According to vdW-DF-cx, HfO2 in No. 137 (remark: without LO-TO splitting) has a top zone-centre optical mode of 676 cm^-1. As measured, HfO2 (P21/c) has a highest zone-centre phonon of 773 cm⁻¹ (Raman scattering).
At the DFT-r2SCAN level, ThIr2Si2 in No. 129 (+3% (001) biaxial strain) shows an a of 4.302 Å, a cell length c of 9.658 Å, a ρ of 12.49 g/cm^3, a mean nearest-neighbour distance of 2.579 Å, a shortest bond length from Si to its first coordination sphere of 2.392 Å and a d_max from Si to its first coordination shell of 2.493 Å.
According to DFT-PBEsol, Na2Nb3S6 in No. 155 (ε_[0001] = +2%, uniaxial) has an energy difference ΔE with respect to the unstrained lattice of 1.582 meV/atom and a tension-positive uniaxial stress of 1.581 GPa.
At the Stillinger-Weber (force field) level, HgZnSSe in No. 156 shows a volume per atom of 23.9 Å³/atom.
At the r2SCAN+D3(BJ) level, HAlO2 in No. 31 (remark: doubtful: it includes the strain energy of another functional's geometry) shows an E_form of -2.56 eV per atom. Measurements on HAlO2 (boehmite, Cmcm) find a formation enthalpy of -1000 kJ/mol (298 K).
At the GFN1-xTB (tight binding) level, hcp Pd (-2% (10-10) biaxial strain) (remark: without LO-TO splitting) shows a top zone-centre optical mode of 188 cm^-1.
According to rev-vdW-DF2, IrSe2 in P-3m1 (+2.4% biaxial strain in the (0001) plane) has a volume per atom of 20.8 Å³/atom. Measurements on unstrained IrSe2 (Pnma) find a volume of 19.35 Å³/atom (diffraction).
At the DFT (LDA) level, GeSi2N4 in No. 6 shows a volume per atom of 10.9 Å³/atom.
At the SevenNet-l3i5 (machine-learned potential) level, HfSi3C4 in No. 156 (at 3 gigapascals) shows a volume per atom of 11.7 Å³/atom.
According to DFT (LDA), Ge3Si3N8 in No. 5 (ε_[001] = +1.2%, uniaxial) has a d_max from Si to its first coordination shell of 1.754 Å and an average transverse strain of -0.445 %.
At the PBE+D3(BJ) level, NbWS4 in No. 8 (+1.2% (100) biaxial strain) shows an a of 11.88 Å, a unit cell dimension b of 3.269 Å, a cell length c of 5.678 Å, a ρ of 6.182 g/cm^3, a mean nearest-neighbour distance of 2.424 Å and a shortest bond length from S to its first coordination sphere of 2.412 Å.
According to DFT-HSE06, Ge9Si in No. 119 ([001], [100] shear strain component = +1.2%) (remark: doubtful: the step to a band edge, which was taken from another method's bands, may not hold here) has a theoretical minimum direct band gap of 0.898 eV.